Calculated properties

With PBE, we obtain for InB3P4 in P-43m (remark: without LO-TO splitting) a maximum zone-center phonon frequency (no LO-TO splitting) of 636 1/cm.
With r2SCAN, we obtain for Sc2InN3 in P-3m1 (remark: without LO-TO splitting) a maximum zone-center phonon frequency (no LO-TO splitting) of 649 1/cm.
With SevenNet-0 (machine-learned potential), we obtain for GaFe3O6 in R3 (remark: without LO-TO splitting) a maximum zone-center phonon frequency (no LO-TO splitting) of 586 1/cm.
With PBEsol, we obtain for a nanosheet of gallium monoselenide (GaSe) (remark: without LO-TO splitting) a maximum zone-center phonon frequency (no LO-TO splitting) of 312 1/cm.
Calculations on TiO2(B) in C2/m with GFN1-xTB (tight binding) (remark: without LO-TO splitting) yield a maximum zone-center phonon frequency (no LO-TO splitting) of 740 1/cm. When TiO2 (C2/m) is measured, the highest zone-centre phonon is 857 cm⁻¹ (nanostructure, Raman spectroscopy).
With PET-MAD-S 1.6+D3(BJ) (machine-learned potential), we obtain for SnGeO4 in Cmmm (uniaxial [100] strain of +0.8%) (remark: without LO-TO splitting) a maximum zone-center phonon frequency (no LO-TO splitting) of 805 1/cm.
With EAM (force field), we obtain for Fe3Au in Pm-3m (remark: without LO-TO splitting) a maximum zone-center phonon frequency (no LO-TO splitting) of 223 1/cm.
Calculations on K3Cl2Br in I4/mmm (uniaxial [110] strain of +3%) with PBEsol (remark: without LO-TO splitting) yield a maximum zone-center phonon frequency (no LO-TO splitting) of 148 1/cm.
Calculations on calcium dihydride (CaH2) in Fm-3m (at 1.5 GPa) with AM05 (remark: without LO-TO splitting) yield a maximum zone-center phonon frequency (no LO-TO splitting) of 949 1/cm.
With r2SCAN+D3(BJ), we obtain for tetragonal silicon(IV) sulfide (remark: without LO-TO splitting) a maximum zone-center phonon frequency (no LO-TO splitting) of 553 1/cm. When SiS2 (bulk chain structure of edge-sharing tetrahedra, Ibam) is measured, the highest zone-centre phonon is 630 cm⁻¹ (Raman).
With r2SCAN, we obtain for MoRu in P-6m2 ((0001) in-plane biaxial strain of -3.6%) (remark: without LO-TO splitting) a maximum zone-center phonon frequency (no LO-TO splitting) of 145 1/cm.
Calculations on hcp titanium ((0001) in-plane biaxial strain of +1.6%) with PBEsol (remark: without LO-TO splitting) yield a maximum zone-center phonon frequency (no LO-TO splitting) of 211 1/cm.
With rev-vdW-DF2, we obtain for lead dibromide (PbBr2) in Cmce ((001) in-plane biaxial strain of +2%) (remark: without LO-TO splitting) a maximum zone-center phonon frequency (no LO-TO splitting) of 137 1/cm.
Calculations on rock-salt lanthanum monophosphide ((001) in-plane biaxial strain of -1.5%) with PBE+D3(BJ) (remark: without LO-TO splitting) yield a maximum zone-center phonon frequency (no LO-TO splitting) of 206 1/cm.
With CHGNet 0.3.0 (machine-learned potential), we obtain for manganese metatitanate (MnTiO3) in Imma (remark: not the ground state; without LO-TO splitting) a maximum zone-center phonon frequency (no LO-TO splitting) of 751 1/cm. Experimentally, MnTiO3 (ilmenite, R-3) has a highest zone-centre phonon of 684 cm⁻¹ (ceramic, 300 K, Raman spectroscopy).
With SevenNet-l3i5 (machine-learned potential), we obtain for NaLaIrO4 in I4mm (remark: without LO-TO splitting) a maximum zone-center phonon frequency (no LO-TO splitting) of 618 1/cm.
Calculations on Ga3NP2 in P3m1 with PBEsol (remark: without LO-TO splitting) yield a maximum zone-center phonon frequency (no LO-TO splitting) of 570 1/cm.
Calculations on a nanosheet of BiSbTe3 with PET-MAD-S 1.6 (machine-learned potential) (remark: without LO-TO splitting) yield a maximum zone-center phonon frequency (no LO-TO splitting) of 176 1/cm.
With LDA, we obtain for wurtzite boron monophosphide ((0001) in-plane biaxial strain of +0.5%) (remark: without LO-TO splitting) a maximum zone-center phonon frequency (no LO-TO splitting) of 814 1/cm. Experimentally, unstrained BP (zinc blende, F-43m) has a highest zone-centre phonon of 794 cm⁻¹ (300 K, Raman scattering).
Calculations on SiGe in R3m ((0001) in-plane biaxial strain of +0.5%) with PBE (remark: without LO-TO splitting) yield a maximum zone-center phonon frequency (no LO-TO splitting) of 443 1/cm. Experimentally, Si0.5Ge0.5 (diamond-type random alloy, Fd-3m) has a highest zone-centre phonon of 490 cm⁻¹ (film, 300 K, Raman scattering).
With GFN1-xTB (tight binding), we obtain for h-boron nitride in P63/mmc (uniaxial [11-20] strain of +1.6%, laterally clamped) (remark: without LO-TO splitting) a maximum zone-center phonon frequency (no LO-TO splitting) of 1219 1/cm. When unstrained BN (hexagonal layered (h-BN), P63/mmc) is measured, the highest zone-centre phonon is 1365 cm⁻¹ (powder, Raman spectroscopy).
With LDA, we obtain for ZnHg4S5 in I-4m2 (remark: without LO-TO splitting) a maximum zone-center phonon frequency (no LO-TO splitting) of 307 1/cm.
Calculations on MgSiNSb in P3m1 (uniaxial [0001] strain of -2%) with revPBE (remark: without LO-TO splitting) yield a maximum zone-center phonon frequency (no LO-TO splitting) of 837 1/cm.
With PBE+D3(BJ), we obtain for InGaN2 in P-4m2 (remark: without LO-TO splitting) a maximum zone-center phonon frequency (no LO-TO splitting) of 606 1/cm.